DFT results

Calculations on delafossite AgTaN2 (R-3m, #166) (under biaxial strain of -0.5% in the (11-20) plane) with DFT (PBE) yield a calculated E_gap of 0.79 eV.
Calculations on a sheet of In2GaSe3 (+0.5% uniaxial strain along a shortest lattice vector) with HSE06@PBE yield a calculated E_gap of 2.37 eV.
With LAK, we obtain for Al3S4 (Fd-3m, #227) (sheared by +3.38% between the [001] and [110] axes) a calculated E_gap of 0.00 eV.
Calculations on GeSi2O6 (C2, #5) with PBEsol0 yield a calculated E_gap of 7.18 eV.
Calculations on ordered Ni2Ge0.5Si0.5 (Pmmn, #59) with DFT (r2SCAN) yield a calculated E_gap of 0.00 eV.
With PBE0@PBE, we obtain for Sn2CN4 (Aea2, #41) a calculated E_gap of 3.59 eV.
Calculations on InB4Ge (Pmmm, #47) with DFT (PBE) yield a calculated E_gap of 0.00 eV.
Calculations on Si3CGe2 (Cm) with DFT (PBEsol) yield a calculated E_gap of 0.00 eV.
Calculations on Y3Sc2In3N8 (Cm, #8) with mBJ yield a calculated E_gap of 2.08 eV.
With DFT (PBE), we obtain for Tl6TeO6 (R-3, #148) (uniaxial ε_[1-100] = +2.25%, ε_⊥ = 0) a calculated E_gap of 1.54 eV.
Calculations on InFe3O6 (R3, #146) with DFT (LDA) yield a calculated E_gap of 0.33 eV.
Calculations on Zr3CrN4 (Pm-3m) with SCAN yield a calculated E_gap of 0.00 eV.
Calculations on IrCo3GeSi3 (Pm) with DFT (PBEsol) yield a calculated E_gap of 0.00 eV.
With PBE0@PBE, we obtain for Sr2HfSnO6 (I4/m, #87) a calculated E_gap of 6.31 eV.
Calculations on MgCd2ZnTe4 (Cm, #8) (under biaxial strain of +1% in the (001) plane) with GLLB-SC yield a calculated E_gap of 1.78 eV.
Measurements on NbAs2 (C2/m) find a band gap of 0 eV (a metal, no gap). Calculations on NbAs2 (C2/m) with DFT (PBE) yield a calculated E_gap of 0.00 eV.
With TPSS, we obtain for Hf4Al2CN (P-3m1, #164) a calculated E_gap of 0.00 eV.
With mBJ, we obtain for K6ZnSe4 (P63mc, #186) a calculated E_gap of 3.93 eV.
With DFT (PBEsol), we obtain for W2MoCrN4 (Cm, #8) (under biaxial strain of +1.5% in the (100) plane) (remark: doubtful) a calculated E_gap of 0.00 eV.
Calculations on BaPbHfZrO6 (Pmmm) (-2% uniaxial strain along [010]) with revPBE yield a calculated E_gap of 3.44 eV.
With DFT (PBE), we obtain for Cr5FeSe3Te3 (P3m1, #156) (under biaxial strain of -1.5% in the (0001) plane) a calculated E_gap of 0.00 eV.
Calculations on 2H-copper indium oxide (P63/mmc, #194) (under biaxial strain of +0.8% in the (11-20) plane) with DFT (PBEsol) yield a calculated E_gap of 0.00 eV.
With DFT (PBE), we obtain for CuInAl4S8 (R3m) (-0.5% biaxial strain in the (11-20) plane) (remark: doubtful: the k-points may have missed a band edge, or a crossing of bands) a calculated E_gap of 1.06 eV.
With rev-vdW-DF2, we obtain for ZnGeO2 (Pnma, #62) (lattice fixed to that of SnGeO2) a calculated E_gap of 1.31 eV.